SrLaCuTe3 (P21/m) / r2SCAN+rVV10 / average Sr Bader charge 1.49 e / average La Bader charge 1.72 e / average Cu Bader charge 0.17 e / average Te Bader charge -1.13 e
La<sub>4</sub>Sb<sub>3</sub> (I-43d) / r2SCAN+rVV10 / ΔE<sub>f</sub> -1.34 eV per atom; vs lab value: formation enthalpy -832.1 kJ/mol (300 K, direct-reaction isoperibol calorimetry)
NiPdCu<sub>4</sub> (P4/mmm) / DFT (r2SCAN) / average volume per atom 11.8 Å^3/atom
La<sub>2</sub>Cu<sub>2</sub>O<sub>5</sub> (C2/c) / DFT (r2SCAN) / m*<sub>DOS</sub> (electrons) 8.6 m0 / conduction band effective density of states N<sub>c</sub> at 300 K 6.3e+20 cm⁻³ / splitting between the lowest CB and the next like-spin CB 0.00 eV / valence-band hole effective mass 3.8 m0 / DOS effective mass m*<sub>DOS</sub> (holes) 4.9 m0 / N<sub>V</sub> (300 K) 2.7e+20 cm⁻³